Calculated properties

* MoBeB (P-6m2): r²SCAN net spin moment 0.0 μB/atom
* CsCuS4 (C2/c): r²SCAN volume per atom 28 Å³ per atom; vs lab value: CsCuS4 (P212121): volume = 25.62 Å³/atom (diffraction)
* YPd (Pm-3m): r²SCAN net spin moment 0.0 μB/atom
* GaRbH4 (No. 129): PBEsol net spin moment 0.0 μB/atom
* BiSbS3 (No. 11): PBEsol, of the electrons alone, at long wavelengths n 3.693, Δn 0.467
* LaPdCd (P-62m): r²SCAN electrical resistivity at 300 K 52 micro-ohm cm
* GaIn2Ni3 (No. 187): r²SCAN net spin moment 0.0 μB/atom
* BiMgO3F (Amm2): r²SCAN net spin moment 0.0 μB/atom
* Ir2Y5 (No. 15): r²SCAN RMS Fermi velocity vF,rms 1.88 10⁵ m/s
* OsSbTe (P21/c): r²SCAN formation energy from the elements -0.1 eV per atom
* AgTlI2 (No. 140): r²SCAN optical dielectric constant 6.13
* MoBeH4 (I41/amd), element: H: PET-OMat, harmonic, on a structure that the potential relaxed and DFT didn't lowest Γ-point optical phonon frequency from a machine-learned potential (negative if imaginary) -467 cm-1, ML-potential frequency of the top Gamma-point phonon excluding the LO shift 1869 cm-1, lowest phonon frequency at cell-doubling wavevectors from a machine-learning potential (negative if imaginary) -478 cm-1, most negative phonon frequency (MLIP, 0 if no imaginary modes) -478 cm-1, MLIP maximum phonon frequency 1869 cm-1